DFT results

gallium orthotantalate in No. 30 was studied in DFT-r2SCAN, where its formation enthalpy equals -2.66 eV/atom.

rock-salt TaC in Fm-3m (-0.8% biaxial strain in the (110) plane) was studied in N12, where its mean atomic volume equals 10.6 Å3/atom. In the lab, unstrained TaC (Fm-3m) shows a volume of 11.04 Å³/atom (diffraction).

BaInAu₂Zn in No. 119 was studied in DFT-r2SCAN, where its DOS within ~0.2 eV of E_F equals 0.513 states/eV per atom, its Drude ħω_p (rms average over x, y and z) equals 5.117 eV, its Drude plasma frequency for light polarized in the basal plane equals 5.602 eV, its c-axis Drude plasma frequency equals 3.974 eV, its ρ × λ (directional average) equals 14.63 10⁻¹⁶ Ω m² and its basal-plane ρλ equals 12.19 10⁻¹⁶ Ω m².

Within DFT-PBEsol, YCo2Sn in Fm-3m is found to have a DOS within ~0.2 eV of E_F of 0.431 states/eV per atom, a mean Fermi speed of 3.686 10⁵ m/s, a spin polarization near E_F of 74.30 %, a shear modulus (VRH average) of 67.20 GPa, a VRH Young's modulus of 173.1 GPa and a largest local magnetic moment (spin contribution) of 0.615 Bohr magnetons.